Within DFT (r2SCAN), Ag4SiGeSe5S in Cm is found to have an average volume per atom of 24 Å^3/atom.
Within hybrid DFT (HSE06), RuNiCuGa intermetallic in F-43m is found to have a density of states N(E) averaged over approximately E_F ± 0.2 eV of 0.642 states/eV per atom and a Fermi-surface average of v_F of 4.929 10⁵ m/s.
Within hybrid DFT (HSE06), β′-molybdenum(VI) oxide in P21/c is found to have a calculated E_g (direct) of 2.492 eV. Experimentally, MoO3 (orthorhombic alpha-MoO3, Pnma) has a smallest direct gap of 3.2 eV (nanostructure, diffuse reflectance spectroscopy).
Heusler ScPd2Sn (+1% uniaxial strain along [001]) was studied in rev-vdW-DF2, where its average volume per atom equals 18 Å^3/atom. When unstrained ScPd2Sn (Fm-3m) is measured, the volume is 17.19 Å³/atom (diffraction).
Within hybrid DFT (HSE06), Zn2SnSiN4 in I-4 is found to have a calculated E_g (direct) of 2.869 eV.
InMnVF6 (indium manganese vanadium fluoride) in P312 was studied in LDA+U, where its net magnetization equals 0.8 Bohr magnetons per atom.
Within SCAN0, In2PAs in R3m (+3% biaxial strain in the (0001) plane) is found to have a calculated E_g (direct) of 1.004 eV.
Within r2SCAN+rVV10, CsRbCdSnCl6 in R3 is found to have a conduction-band effective mass of 0.36 mₑ.
VNbW2C2 (vanadium niobium tungsten carbide) in Pm was studied in SevenNet-0 (machine-learned potential), where its wavenumber of the lowest-lying optical phonon at the Brillouin zone centre (negative if imaginary) equals 106.0 cm⁻¹.
Ge4C in R3m (+3% biaxial strain in the (0001) plane) was studied in PET-OMat-S (machine-learned potential), where its strain energy E_s equals 15.53 meV per atom and its avg. in-plane stress (+ = tension) equals 4.209 GPa.
low cristobalite (silicon dioxide) (+2% biaxial strain in the (100) plane, other dimensions held) was studied in r2SCANh, where its calculated band gap E_g equals 7.0 eV. In experiments on unstrained SiO2 (phase not stated), the band gap is 9.0 eV (indirect).
Within DFT-PBEsol, FePt2Hg intermetallic in P4/mmm is found to have an average volume per atom of 15 Å^3/atom.